Calculated properties

We ran DFT (r2SCAN) on kesterite-type Cu2ZnGeS4 and found that its B0 is 83 GPa.
When GdS2 [P2_1/c] is calculated with DFT (r2SCAN), the B0 is 83 GPa.
We ran DFT (r2SCAN) on La2GaPS6 [Pc] and found that its B0 is 48 GPa.
When Cu3BrCl2 [I-4m2] is calculated with r²SCAN+rVV10, the B0 is 58 GPa.
When ScZrTaB6 [Amm2] is calculated with DFT (r2SCAN), the B0 is 252 GPa.
We ran DFT (PBE) on ZrPtSi [Pnma] and found that its B0 is 185 GPa.
When Cs2Pb3S4 [C2/c] is calculated with r²SCAN+rVV10, the B0 is 18 GPa.
When CaC2-type LuC2 is calculated with DFT (r2SCAN), the B0 is 132 GPa.
When YZnAlSi2 [P3m1] is calculated with DFT (r2SCAN), the B0 is 82 GPa.
We ran DFT (r2SCAN) on CaIr4Zn2Ge2 [I4mm] and found that its B0 is 164 GPa.
We ran DFT (r2SCAN) on NiIr4 [Immm] and found that its B0 is 341 GPa.
When NaZn4As3 [Amm2] is calculated with r²SCAN+rVV10, the B0 is 41 GPa.
We ran DFT (r2SCAN) on monoclinic Li2MnO3 and found that its B0 is 127 GPa.
When ScMgSi [I4/mmm] is calculated with DFT (r2SCAN), the B0 is 79 GPa.
We ran DFT (r2SCAN) on Ru2SiP [P2_1] (spin-unpolarized) and found that its B0 is 166 GPa.
When Li2GeO3 [C2/m] is calculated with DFT (r2SCAN), the B0 is 127 GPa.
We ran DFT (r2SCAN) on YRh3Si2 [Imma] and found that its B0 is 188 GPa.
We ran DFT (r2SCAN) on CaAl2Se4 [Cccm] and found that its B0 is 38 GPa.
We ran DFT (r2SCAN) on YFeSi2 [Cmcm] (spin-unpolarized) and found that its B0 is 129 GPa.
We ran DFT (PBE) on CrB [Pnma] and found that its B0 is 300 GPa. In experiments on CrB (Cmcm), the bulk modulus is 269 GPa (powder, X-ray diffraction under hydrostatic compression).
We ran r²SCAN+U on MnGeO4 [Cmmm] and found that its B0 is 251 GPa.
When MgCu2Ga [Fm-3m] is calculated with DFT (PBE), the B0 is 90 GPa.
When B11 TiCu is calculated with DFT (PBE), the B0 is 132 GPa.
We ran DFT (r2SCAN) on NbVNi2B2 [P2_1/m] and found that its B0 is 273 GPa.